DFT results

Formula; Space group; Case; Functional; Remark; Result; expt.
hexagonal Ti2W3SiC6; P-62m, No. 189; -; r2SCAN; -; density of states within about 0.4 eV of the Fermi level 0.361 states/eV per atom; -
rhombohedral NiO; R-3m, No. 166; point defect H(i)^0, 28 atoms per supercell; PW91; doubtful: the moment doesn't fit the electron count, so bands are partly filled on this k-mesh; "net spin moment of the cell 0.812 μB; largest spin moment on one atom 1.323 μB"; -
rhombohedral SnGaCo3S2; R-3m, No. 166; point defect Zn(Ga), 1 out of 4; PBEsol; -; "lattice constant a 5.188 Å; lattice constant c 12.82 Å; mean distance from the doped site to its 6 nearest neighbours 2.680 Å; change in volume per atom 0.050 %"; -
Ge; P-3m1; neutral H interstitial, 36-atom cell, from the pure elements; PBEsol; doubtful; formation energy 1.23 eV; -
tetragonal In3NAs2; I-4m2, No. 119; -; HSEsol; -; calculated band gap 0.00 eV; -
tetragonal AlRu2Ta; P4/mmm, No. 123; point defect Ag(Ru), 1 out of 16; PBEsol; doubtful: the average over energy may be far from the value at the Fermi level itself, and can even change the other way; density of states within about 0.4 eV of the Fermi level 0.324 states/eV per atom; -
orthorhombic MgSiN2(100); -; 5.3 Å thick; PBEsol; -; ionization potential 4.88 eV; -
GaAl5Te2Se4; -; isolated sheet; LDA; doubtful; electron affinity 4.07 eV; -
rhombohedral Bi2Se3; R-3m; sheet, 2 layers; r2SCAN+D3(BJ); -; ionization potential 5.87 eV; -
tetragonal CoRuSi2; P4/mmm, No. 123; -; optB88-vdW; -; density of states within about 0.2 eV of the Fermi level 0.456 states/eV per atom; -
orthorhombic NbZrP(001); Pnma, No. 62; 16.5 Å thick; PBEsol; -; "mean distance to the nearest neighbour 2.572 Å; distance between the film's outermost nuclei 14.74 Å; shortest distance between two atoms 2.504 Å"; -
marcasite-type CrSb2; -; -; LDA; -; magnetic moment 0.67 μB/atom; CrSb2 (I4/mcm): saturation moment per atom 0.4 μB (saturation moment)
NbFeSb; F-43m; (110) surface, 10.4 Å film; r2SCAN; -; surface energy 2.12 J/m2; -
trigonal Tl9Sb2AsS9; P3m1, No. 156; -; PBE; -; energy of mixing from Tl3AsS3 and Tl3SbS3 in the R3m structure 1.006 meV/atom; -
trigonal ordered In0.5Ga0.5Sb; P3m1, No. 156; -; r2SCAN+rVV10; doubtful: it includes the strain energy of another functional's geometry; formation energy -0.15 eV/atom; -
Nb2CAs MAX phase; P63/mmc, No. 194; point defect Bi(As), 1 out of 8; r2SCAN; -; "lattice constant a 3.351 Å; lattice constant c 12.05 Å; mean distance from the doped site to its 6 nearest neighbours 2.813 Å; change in volume per atom 1.986 %"; -
rhombohedral Sn2TiSe6; R-3, No. 148; isolated sheet, layer count 1; rev-vdW-DF2; -; work function 6.05 eV; -
Ga2Al2SiO8; Cm; Zn substituting for Al (6-fold site), 1 in 4; PBEsol+D3(BJ); -; largest spin moment on one atom 0.195 μB; -
monoclinic Hf3S3TeSe2; C2/m, No. 12; -; PET-OMAD-S (machine-learned potential); doubtful: it includes the strain energy of another functional's geometry; formation energy -1.37 eV/atom; -
C15 Pd2Sr; -; point defect V(Pd)^0, Pd-rich environment, 24 atoms per supercell; PET-MAD-S 1.6 (machine-learned potential); -; formation energy 1.84 eV; -
Zn3CdO4; P-43m; -; PBE; -; formation energy -1.29 eV/atom; -
trigonal Mg6S5Se; P3m1, No. 156; point defect As(Se), 1 out of 4; PET-OMat-S (machine-learned potential); -; substitution energy 2.71 eV; -
ZrO2; Ccce; N substituting for O, under -3.6% of biaxial strain in the (110) plane, 1 in 16; PBE; -; substitution energy 5.58 eV; -
hexagonal ReB2; P63/mmc; -; WC; -; density of states within about 0.4 eV of the Fermi level 0.223 states/eV per atom; -
tetragonal WGeSi(110); I4mm, No. 107; 11.5 Å thick; PW91; -; calculated band gap 0.00 eV; -
orthorhombic ordered Ge0.5Si0.5O2(110); C2221, No. 20; 15.0 Å thick; PBEsol; -; electron affinity 4.33 eV; -
hexagonal ZnCdMgTe3(10-10); P63mc, No. 186; 7.7 Å thick; PBEsol; -; surface energy 0.26 J/m2; -
PdTe2; P-3m1; -; PET-MAD-S 1.6 (machine-learned potential); -; volume 25.3 Å³/atom; volume 23.90 Å³/atom (113 K, diffraction)
trigonal SnSi2Ge3; P3m1, No. 156; point defect As(Ge) (next to 4 Si), 1 out of 12; SevenNet-l3i5 (machine-learned potential); -; substitution energy 0.30 eV; -
SiC; Imm2; -; PBE; -; density of states within about 0.4 eV of the Fermi level 0.199 states/eV per atom; -
tetragonal CdLi4Na2Cl8; I4/mmm, No. 139; -; PBE; -; "shear modulus (Hill average) 12.25 GPa; Young's modulus (Hill average) 31.47 GPa; highest zone-centre vibration of the computed cell 308.5 cm⁻¹; Poisson's ratio (Hill average) 0.284; longitudinal speed of sound in a polycrystal 4.054 km/s; transverse speed of sound in a polycrystal 2.226 km/s"; -
SnGeS2Se2; P21/m; -; LDA; doubtful: the gap is so narrow that the bands may be inverted; electron effective mass 0.31 m_e; -